Calculated properties

Compound & Space group & System & Method & Result & expt. \\
\hline
MoSSe & P63mc & sheet, 1 layer & PBE+D3(BJ) & calculated band gap 1.68 eV & MoSSe (P3m1): optical gap = 1.78 eV (film, 1 layer, 0 K, photoluminescence of the neutral exciton) \\
(010) Si$_2$TiZr surface & Pmc2$_1$ & 15.4 Å film & PBEsol & surface energy 2.54 J/m² & - \\
(010) BiGe$_2$SbTe$_5$ surface & Cm & 9.3 Å film & PBEsol & ionization potential 4.68 eV & - \\
Hf$_3$S$_5$Se & R3 & 2D slab, 2 layers & PBEsol & mean electron effective mass 0.42 electron masses & - \\